First-principles data

- orthorhombic barium iodide: BLYP unit-cell parameter a 9.131 Å, lattice parameter b 5.682 Å, c lattice constant 11.467 Å; vs experiment: a = 8.922, b = 5.304, c = 10.695 Å (diffraction, on the paper's own axes)